DFT results

Mg2HfSiO6 in R3, +2.4% uniaxial strain along [0001] by PBE -> strain averaged over the two transverse directions -0.322 %
HfMoN2 in P-6m2, -3% (0001) biaxial strain by PBE (remark: without LO-TO splitting) -> ω_max(Γ) 683 cm-1
In2NAs in P-4m2 by PET-OMAD-S (machine-learned potential) -> lowest optical phonon frequency at Γ (imaginary shown as negative) 77.83 cm-1
ordered W0.5Mo0.5N in P3m1, +3.6% [11-20] uniaxial strain by PBEsol -> strain averaged over the two transverse directions -0.886 %
ordered MoSe1.5Te0.5 in P-3m1 by r2SCAN+D3(BJ) -> ρ 7.124 g/cm³, average nearest-neighbour interatomic distance 2.562 angstrom, a-axis lattice constant 3.358 angstrom, unit-cell parameter c 26.56 angstrom
In2Ga4P5As in Cm, -3.6% uniaxial strain along [100] by PBE+D3(BJ) -> hole conductivity effective mass (directional harmonic mean) 0.234 m_0
MnCuHg2 in P4/mmm by LDA -> net magnetic moment μ 0.85 μ_B/atom
Bi2RuFeO6 in R3, -4.5% (0001) biaxial strain by SevenNet-l3i5 (machine-learned potential) -> cell volume per atom 12.5 Å³/atom
Ge2As2Te5 in P-3m1, +2% [11-20] uniaxial strain by rev-vdW-DF2 -> a-axis lattice constant 4.160 angstrom, unit-cell parameter c 16.50 angstrom, ρ 6.196 g/cm³, average nearest-neighbour interatomic distance 2.915 angstrom, shortest Ge nearest-neighbour distance 2.958 angstrom, longest Ge–neighbour distance in the first coordination sphere 2.997 angstrom; vs experimental value: unstrained Ge2As2Te5 (trigonal, P-3m1): a = 4.084, c = 17.01 Å, density = 6.3 g/cm³ (X-ray density)
YAl3O6 in C2/m, -3.6% equibiaxial strain in (001), other strain components zero by r²SCAN (remark: doubtful) -> hole conductivity effective mass (directional harmonic mean) 1.443 m_0, elastic strain energy 43.98 meV atom⁻¹
tetragonal PbTiO3 in P4mm by HSE06 -> theoretical energy gap 2.86 eV
ordered W0.75Mo0.25S0.5Te1.5 in Pm, at a pressure of 2 GPa by vdW-DF-cx -> cell volume per atom 22.7 Å³/atom
Ba2HfNbO6 in P4/mmm by PET-MAD-S 1.6 (machine-learned potential) -> cell volume per atom 14.2 Å³/atom
LuGaO3 in R3c by LDA -> total (electronic + ionic) dielectric constant 15.0
4H-SiC, pressure 12 GPa, P63mc form 1 before optimization by PBEsol -> lowest optical phonon frequency at Γ (imaginary shown as negative) 187.7 cm-1, one-third of the trace of the high-frequency dielectric tensor 7.067; vs experimental value: SiC (4H, P63mc) at ambient pressure: electronic permittivity = 6.78 (along c)
PdPtSe2S2, freestanding sheet, εxx = +2.25%, other strain components zero, x ∥ shortest lattice vector by PET-OMAD-S+D3(BJ) (machine-learned potential) -> lowest optical phonon frequency at Γ (imaginary shown as negative) 95.14 cm-1
CdCl2 in P-4m2 by LDA -> cell volume per atom 25.6 Å³/atom; vs experimental value: CdCl2 (R-3m): volume = 24.94 Å³/atom (diffraction)
lonsdaleite Ge, +1.2% shear deformation between [11-20] and [0001] by PBE (remark: without LO-TO splitting) -> ω_max(Γ) 283 cm-1; vs experimental value: unstrained Ge (4-layer polytype, P63/mmc): highest zone-centre phonon = 299 cm⁻¹ (powder, Raman)
CrF2 in P2_1/c by r2SCAN+rVV10 -> lowest optical phonon frequency at Γ (imaginary shown as negative) 46.06 cm-1
Sn3S2Te3Se, freestanding sheet by HSE06 -> theoretical direct band gap 1.201 eV
SnSiC2 in R3m, +0.8% biaxial strain in the (0001) plane by PBE0@PBE -> theoretical direct band gap 3.721 eV
Ta2W3CN4 in P-6m2 by PET-OMat-S (machine-learned potential) -> E_form -0.47 eV per atom
AuHg3 in Pm-3m by PET-OMat-S (machine-learned potential) (remark: doubtful: the cell is unstable against strain in DFT) -> C11 59.92 GPa, C12 50.86 GPa, C44 -8.15 GPa
Ba2TiSnO6 in Fm-3m by PBEsol (remark: without LO-TO splitting) -> ω_max(Γ) 750 cm-1
Zn3SeTe2 in C222 by HSE06@PBE -> theoretical energy gap 1.09 eV
1T-HfS2 in P-3m1 by PBE+D3(BJ) -> cell volume per atom 21.6 Å³/atom
YScGa2O6 in P2_1/c, -1% (001) biaxial strain by PBEsol -> a-axis lattice constant 5.253 angstrom, cell length b 5.239 angstrom, unit-cell parameter c 9.788 angstrom, ρ 5.310 g/cm³, average nearest-neighbour interatomic distance 1.903 angstrom, shortest O nearest-neighbour distance 1.830 angstrom
HgZn2S3 in P3m1 by r²SCAN -> E_form -0.68 eV per atom
PdNi in P-6m2, -1.5% (10-10) biaxial strain by SCAN -> net magnetic moment μ 0.61 μ_B/atom
ordered Ga0.4Al0.6P0.8As0.2 in R3m by PBEsol (remark: without LO-TO splitting) -> ω_max(Γ) 463 cm-1
ordered InP0.2As0.8 in R3m, +2.25% shear deformation between [11-20] and [1-100] by PBEsol -> elastic strain energy 1.279 meV atom⁻¹, stress in shear 0.675 GPa
Ga3Ge2 in P4/mbm by MACE-MPA-0 (machine-learned potential) -> cell volume per atom 19.7 Å³/atom